First-principles data

## Bi15Mg32VO72 [P3, trigonal]
HSE06 results
theoretical band gap: 2.8 eV

## CdSbP [C2, monoclinic]
HSE06+D3 results
theoretical band gap: 0.7 eV

## CuSiAsTe [R3m], no spin
HSE06+D3 results
theoretical band gap: 0.0 eV

## PtC8S4F12 [P2_1/c, monoclinic]
r2SCAN+D4 results
theoretical band gap: 1.2 eV

## Ta11Ru4 [P4_2/mnm, tetragonal]
r2SCAN results
theoretical band gap: 0.0 eV

## Ba4Sb2O [I4mm, tetragonal]
HSE06 results
theoretical band gap: 1.2 eV

## Sr2SnS4 [Ama2, orthorhombic], start: r²SCAN
GW (G0W0 from r2SCAN) results
theoretical band gap: 4.2 eV

## CaCd4O5 [P-6m2]
DD-RSH-CAM with spin-orbit coupling results
theoretical band gap: 2.1 eV

## Lu8Y7TiO18(O2)7 [P1]
HSE06 results
theoretical band gap: 3.0 eV

## spinel zinc rhodium oxide
DD-RSH-CAM with spin-orbit coupling results
theoretical band gap: 3.7 eV
measured: band gap = 2.2 eV (spinel, approximate value)

## LaGd15Bi16O48 [R3, rhombohedral]
HSE06 results
theoretical band gap: 3.9 eV

## thorium oxyselenide (ThOSe) [P4/nmm, tetragonal]
HSE06 results
theoretical band gap: 1.6 eV
measured: band gap = 1.65 eV (single crystal, single-crystal optical absorption)

## Ca3MoO6 [R-3, rhombohedral]
r2SCAN+rVV10 results
theoretical band gap: 3.0 eV

## ordered CuGa0.5Al0.5Se2 [I-4, tetragonal]
r2SCAN results
theoretical band gap: 1.0 eV
measured: CuGa0.5Al0.5Se2 (alloy): band gap = 2.21 eV (single crystal, 10 K, from A exciton series, wavelength-modulated reflectivity)

## La2W3O12 [C2/c]
HSE06 results
theoretical band gap: 5.3 eV

## ordered Ba0.125Ca0.875Sn2O5 [Cm, monoclinic], spin-paired calculation
HSE06 results
theoretical band gap: 3.1 eV

## BaBi2O6 [P-31m, trigonal]
HSE06 results
theoretical band gap: 2.9 eV
measured: optical gap = 1.93 eV (diffuse reflectance)

## CoNi12Ge3 [P4/mmm, tetragonal]
r2SCAN results
theoretical band gap: 0.0 eV

## Zn8Ga16Ge7N32Po [I-42m, tetragonal]
r2SCANh results
theoretical band gap: 1.6 eV

## Hg2TeCl3 [P2_1/c, monoclinic]
HSE06 results
theoretical band gap: 3.0 eV

## Fe4CoAl2 [R-3m, rhombohedral]
r2SCAN results
theoretical band gap: 0.0 eV

## LaRh2B2N [I4/mmm, tetragonal]
r2SCAN results
theoretical band gap: 0.0 eV

## TiSn2Se4 [Pbam, orthorhombic]
HSE06 results
theoretical band gap: 0.5 eV

## magnesium indium sulfide (MgIn2S4) [P4_122, tetragonal]
DD-RSH-CAM with spin-orbit coupling results
theoretical band gap: 2.5 eV

## Li2MgCl4 [Imma, orthorhombic]
evGW0 results
theoretical band gap: 9.1 eV

## Sc4AgS2 [Cmcm, orthorhombic]
HSE06 results
theoretical band gap: 0.0 eV

## Ca5Si2N6 [C2/m, monoclinic]
HSE06 results
theoretical band gap: 3.7 eV

## GeSb2Se4 [R-3m, rhombohedral]
G0W0 with spin-orbit coupling results
theoretical band gap: 0.4 eV

## Cd5OS4 [I-4m2, tetragonal]
DD-RSH-CAM with spin-orbit coupling results
theoretical band gap: 2.2 eV

## RbKO [R-3m, rhombohedral]
vdW-DF3-opt2 results
theoretical band gap: 1.5 eV

## WBe16Sn7Ge8As32 [P-4, tetragonal]
HSE06 results
theoretical band gap: 1.1 eV

## perovskite YGaO3
HSE06 results
theoretical band gap: 5.9 eV